| formula | symmetry | system | functional | remark | result | experiment |
|---|---|---|---|---|---|---|
| La4PtO8 | Cmmm | external pressure of 3 GPa | HSE06 | - | atomic volume 14.1 Å³ per atom | - |
| Cs2NaNbOF5 | I4mm | - | LDA | doubtful: the average over energy may be far from the value at the Fermi level itself, and can even change the other way | D(E) averaged from about 0.2 eV below to about 0.2 eV above E_F 0.539 states/eV per atom | - |
| LuIn3 | Pm-3m | at the lattice parameters of NpIn3 | PBEsol | - | average nearest-neighbor distance 3.220 angstrom; average of the 12 shortest interatomic distances from the Lu site 3.220 angstrom | - |
| Fe5Pt4Ni | Pmmm | +3.6% biaxial strain in the (001) plane | r²SCAN | - | calculated band gap E_g 0.00 eV | - |
| HgBe2Te3 | Imm2 | - | PBEsol | - | lowest zone-center optical phonon frequency (negative if imaginary) 38.83 cm⁻¹; one-third of the trace of the high-frequency dielectric tensor 9.563; zero-frequency electronic refractive index (directional average) 3.092 | - |
| Hf4TiSe8Te2 | P3m1 | - | r2SCAN+rVV10 | - | D(E) averaged from about 0.4 eV below to about 0.4 eV above E_F 0.223 states/eV per atom | - |
| β-tetrathiafulvalene (C6H4S4) | - | external pressure of 4 GPa | PET-OMat-S+D3(BJ) (machine-learned potential) | - | atomic volume 11.6 Å³ per atom | C6H4S4 (P-1) at ambient pressure: volume = 14.46 Å³/atom (100 K, diffraction) |
| BaB6 | Pm-3m | - | PBEsol | - | bulk modulus 151 GPa | - |
| ordered Mg0.25Hg0.5Zn0.25Te | R3m | - | r²SCAN | - | atomic volume 26.8 Å³ per atom | - |
| Ta2NbMo3 | I4/mmm | I4/mmm ordering, 56% unlike pairs | r²SCAN | - | ρ 12.32 g cm⁻³; average nearest-neighbor distance 2.784 angstrom; a-axis length 4.549 angstrom; c 19.35 angstrom | - |
| CaAs | P-62m | +1% strain applied along the [0001] axis | HSE03 | - | calculated band gap E_g 0.17 eV | - |
| Pd7Ni2Sn2Sb | P-3m1 | external pressure of 12 GPa | r²SCAN | - | D(E) averaged from about 0.4 eV below to about 0.4 eV above E_F 0.458 states/eV per atom | - |
| Cd3GeS3Te | Amm2 | -4.5% equibiaxial strain in (001) | GLLB-SC | - | calculated band gap E_g 1.54 eV | - |
| TiBrI2 | Ama2 | +3% strain applied along the [010] axis | vdW-DF-cx | - | calculated band gap E_g 0.00 eV | - |
| Nb4W2Mo3 | P-3m1 | +0.5% biaxial strain in the (0001) plane | PBEsol | - | atomic volume 16.3 Å³ per atom | - |
| C6H6BIO2 | P-1 | external pressure of 1 GPa | r²SCAN | - | m_e* 1.83 m₀ | - |
| Al5GaSb5As | P1 | - | PET-OMAD-S+D3(BJ) (machine-learned potential) | - | Debye temperature from elastic wave velocities 279.8 K | - |
| Li2SiSO6 | R3 | - | LDA | - | m_e* 1.07 m₀ | - |
| Pb3Mg3SSe5 | P3m1 | - | M06-SX | - | calculated lowest direct bandgap 1.556 eV | - |
| Cu7AgIn | Imm2 | - | MACE-MPA-0 (machine-learned potential) | - | bulk modulus 112 GPa | - |
| Ti5Mn4Co | P4/mmm | - | OFR2 | - | D(E) averaged from about 0.2 eV below to about 0.2 eV above E_F 0.967 states/eV per atom | - |
| V7Ir | I4/mmm | - | LDA (VWN) | - | D(E) averaged from about 0.2 eV below to about 0.2 eV above E_F 0.879 states/eV per atom | - |
| Ag5GaAs | P4/mmm | - | PET-OMat-S (machine-learned potential) | - | bulk modulus 71 GPa | - |
| CaS2C2O6F6 | R-3 | - | PBEsol+D3(BJ) | doubtful | harmonic mean of the directional hole effective masses 5.091 m₀ | - |